crystal	symmetry	case	functional	remark	result	observed
rhombohedral AgPt₃	R-3m	-	EAM (force field)	-	volume per atom 15.3 Å³ per atom	AgPt3 (Pm-3m): volume = 14.83 Å³/atom (diffraction)
monoclinic Zn₃Cd₃S₄Se₂	C2	-	Stillinger-Weber (force field)	-	isotropic shear modulus μ (Hill approximation) 34.01 GPa; Young's modulus E in the Hill approximation 87.62 GPa; Hill-averaged Poisson ratio 0.288; polycrystalline longitudinal elastic wave velocity vl 4.833 km/s; speed of sound (shear waves, polycrystal) 2.637 km/s; Debye temperature derived from elastic moduli 307.1 K	-
Ag2HfCl6	P-31m	sheet, 4 layers	r2SCAN+rVV10	-	energy of cleavage 0.20 J/m²	-
Pb4SnS5	I4/m	(110) surface, 19.7 Å film	HSE	-	calculated VBM–CBM gap 0.89 eV	bulk Pb0.8Sn0.2S (alloy, Pnma): band gap = 1.22 eV (295 K, diffuse reflectance)
tetragonal MnCu₂AgSe₄	I-42m	Pt-for-Mn substitution (Pt_Mn), 1 in 4	SOGGA11	-	density of states within about 0.4 eV of the Fermi energy 0.663 states/eV per atom; spin polarization near the Fermi level 22.20 %; net μ_spin per cell 8.089 μB; largest single-site spin moment (m_max) 3.474 μB	-
monoclinic PtSn₄S₁₀	C2/m	-	r2SCAN+D3(BJ)	-	harmonic mean of the directional hole effective masses 1.444 m0	-
trigonal SnPd₂Se₃	P-3m1	(0001) face, 5.0 Å film	r²SCAN	-	mean nearest-neighbour distance 2.543 Å; slab thickness between the outermost nuclei 3.207 Å; minimum atomic pair distance r_min 2.505 Å	-
YTaO4	I41md	-	r²SCAN	-	lattice parameter along the a axis 6.918 Å; c-axis lattice parameter 6.627 Å; mass density 6.992 g/cc; mean nearest-neighbour distance 2.004 Å; minimum atomic pair distance r_min 1.901 Å	YTaO4 (phase not stated): density = 7.5 g/cm³ (Nb-activated phosphor)
YCuBi2	P4/nmm	-	PET-MAD-S 1.6 (machine-learned potential)	without LO-TO splitting	highest Γ-point phonon frequency 143 1/cm	-
La2Rh2Au	Cmmm	(110) surface, 11.4 Å film	MGGAC	-	work function φ 2.60 eV	-
orthorhombic Ir₅Ti₆	Cmmm	-	vdW-DF3-opt1	-	density of states within about 0.4 eV of the Fermi energy 0.902 states/eV per atom	-
orthorhombic Sn₇MgO₈	Amm2	nanosheet, 1 layer	r2SCAN+D3(BJ)	-	ΔEf -1.46 eV per atom	-